Calculated properties

Calculations on tetragonal ZrGe2O6 in P4_2/mnm with G0W0 with the Bethe-Salpeter equation (from r²SCAN) yield a calculated E_g^opt (G0W0+BSE) of 4.60 eV, a G0W0-BSE energy of the first direct exciton of 4.60 eV and a calculated exciton binding energy included in the optical gap of 0.42 eV.
Calculations on La4Ti3O12 in R-3 with G0W0 with the Bethe-Salpeter equation (from r²SCAN) yield a calculated E_g^opt (G0W0+BSE) of 4.39 eV, a G0W0-BSE energy of the first direct exciton of 4.39 eV and a calculated exciton binding energy included in the optical gap of 0.51 eV. When La4Ti3O12 (R-3) is measured, the band gap is 3.95 eV (powder, diffuse reflectance onset).
Calculations on trigonal K2SO3 in P-3m1 with G0W0 with the Bethe-Salpeter equation (from r²SCAN) yield a calculated E_g^opt (G0W0+BSE) of 6.20 eV, a G0W0-BSE energy of the first direct exciton of 6.22 eV and a calculated exciton binding energy included in the optical gap of 2.11 eV.
Calculations on double perovskite Ba2ZnWO6 with G0W0 with the Bethe-Salpeter equation (from r²SCAN) yield a calculated E_g^opt (G0W0+BSE) of 3.91 eV, a G0W0-BSE energy of the first direct exciton of 3.97 eV and a calculated exciton binding energy included in the optical gap of 0.90 eV.
Calculations on Zn3BeSe4 in I-42m with G0W0 with the Wannier-Mott model (from r²SCAN) (remark: with the binding by the Wannier-Mott model) yield a calculated E_g^opt (G0W0+BSE) of 3.35 eV and a G0W0-BSE energy of the first direct exciton of 3.35 eV.
With G0W0 with the Bethe-Salpeter equation (from r²SCAN), we obtain for tetragonal zinc beryllium oxide ZnBeO2 in I-42d a calculated E_g^opt (G0W0+BSE) of 5.12 eV, a G0W0-BSE energy of the first direct exciton of 5.12 eV and a calculated exciton binding energy included in the optical gap of 0.36 eV.
With G0W0 with the Bethe-Salpeter equation (from r²SCAN), we obtain for orthorhombic MgB2C2 in Pnnm (remark: estimated for the indirect exciton, with the direct one at 2.62 eV) a calculated E_g^opt (G0W0+BSE) of 2.19 eV.
Calculations on Mg(CH5N3)6(BH4)2 in R-3 with G0W0 with the Bethe-Salpeter equation (from r²SCAN) (remark: estimated for the indirect exciton, with the direct one at 6.59 eV) yield a calculated E_g^opt (G0W0+BSE) of 6.46 eV.
With G0W0 with the Bethe-Salpeter equation (from r²SCAN), we obtain for baddeleyite (ZrO2) a calculated E_g^opt (G0W0+BSE) of 5.03 eV, a G0W0-BSE energy of the first direct exciton of 5.08 eV and a calculated exciton binding energy included in the optical gap of 0.54 eV. Measurements on it find a band gap of 5.5 eV.
With G0W0 with the Bethe-Salpeter equation (from r²SCAN), we obtain for orthorhombic titanium tin oxide TiSnO4 in Cmmm a calculated E_g^opt (G0W0+BSE) of 3.36 eV, a G0W0-BSE energy of the first direct exciton of 3.36 eV and a calculated exciton binding energy included in the optical gap of 0.34 eV.
With G0W0 with the Wannier-Mott model (from r²SCAN), we obtain for orthorhombic indium aluminum antimonide InAl4Sb5 in Imm2 (remark: with the binding by the Wannier-Mott model) a calculated E_g^opt (G0W0+BSE) of 1.81 eV and a G0W0-BSE energy of the first direct exciton of 1.86 eV.
With G0W0 with the Bethe-Salpeter equation (from r²SCAN), we obtain for tetragonal hafnium titanium oxide Hf3TiO8 in I-42m (remark: estimated for the indirect exciton, with the direct one at 4.93 eV) a calculated E_g^opt (G0W0+BSE) of 4.78 eV.
Calculations on monoclinic NaGeSbO5 in C2/c with G0W0 with the Bethe-Salpeter equation (from r²SCAN) yield a calculated E_g^opt (G0W0+BSE) of 4.53 eV, a G0W0-BSE energy of the first direct exciton of 4.53 eV and a calculated exciton binding energy included in the optical gap of 0.47 eV.
Calculations on Zn2SiO4 phase IV with G0W0 with the Bethe-Salpeter equation (from r²SCAN) yield a calculated E_g^opt (G0W0+BSE) of 5.13 eV, a G0W0-BSE energy of the first direct exciton of 5.14 eV and a calculated exciton binding energy included in the optical gap of 0.52 eV. In the lab, Zn2SiO4 (willemite, R-3) shows a band gap of 5.4 eV.
Calculations on berlinite (AlPO4) in P3121 with G0W0 with the Bethe-Salpeter equation (from r²SCAN) yield a calculated E_g^opt (G0W0+BSE) of 8.66 eV, a G0W0-BSE energy of the first direct exciton of 8.74 eV and a calculated exciton binding energy included in the optical gap of 1.11 eV. As measured, AlPO4 (phase not stated) has an optical gap of 8.1 eV.
Calculations on LaTaO4 in Pbcm with G0W0 with the Bethe-Salpeter equation (from r²SCAN) yield a calculated E_g^opt (G0W0+BSE) of 4.13 eV and a calculated exciton binding energy included in the optical gap of 0.48 eV.
Calculations on monoclinic indium titanium oxide In2Ti2O7 in C2/m with G0W0 with the Bethe-Salpeter equation (from r²SCAN) yield a calculated E_g^opt (G0W0+BSE) of 4.64 eV, a G0W0-BSE energy of the first direct exciton of 4.64 eV and a calculated exciton binding energy included in the optical gap of 0.58 eV.
Calculations on rhombohedral barium strontium oxide BaSrO2 in R-3m with G0W0 with the Bethe-Salpeter equation (from r²SCAN) yield a calculated E_g^opt (G0W0+BSE) of 4.22 eV, a G0W0-BSE energy of the first direct exciton of 4.22 eV and a calculated exciton binding energy included in the optical gap of 0.41 eV.
Calculations on rhombohedral LaOF with G0W0 with the Bethe-Salpeter equation (from r²SCAN) yield a calculated E_g^opt (G0W0+BSE) of 6.18 eV, a G0W0-BSE energy of the first direct exciton of 6.18 eV and a calculated exciton binding energy included in the optical gap of 0.92 eV.
Calculations on orthorhombic RbSbB2O6 in Pmn2_1 with G0W0 with the Bethe-Salpeter equation (from r²SCAN) (remark: estimated for the indirect exciton, with the direct one at 5.80 eV) yield a calculated E_g^opt (G0W0+BSE) of 5.33 eV.
With G0W0 with the Bethe-Salpeter equation (from r²SCAN), we obtain for triclinic strontium tin oxide Sr4Sn4O11 in P1 (remark: estimated for the indirect exciton, with the direct one at 2.20 eV) a calculated E_g^opt (G0W0+BSE) of 2.07 eV.
With G0W0 with the Wannier-Mott model (from r²SCAN), we obtain for monoclinic Ga3SiCN3 in Pm (remark: with the binding by the Wannier-Mott model) a calculated E_g^opt (G0W0+BSE) of 4.03 eV and a G0W0-BSE energy of the first direct exciton of 4.03 eV.
With G0W0 with the Wannier-Mott model (from r²SCAN), we obtain for rutile GeO2 in P42/mnm (remark: with the binding by the Wannier-Mott model) a calculated E_g^opt (G0W0+BSE) of 4.12 eV and a G0W0-BSE energy of the first direct exciton of 4.12 eV. Experiment gives GeO2 (P42/mnm) a band gap of 4.68 eV (rutile).
Calculations on rhombohedral Sr2SeS in R-3m with G0W0 with the Bethe-Salpeter equation (from r²SCAN) (remark: estimated for the indirect exciton, with the direct one at 4.37 eV, and with another exciton's binding energy) yield a calculated E_g^opt (G0W0+BSE) of 3.82 eV.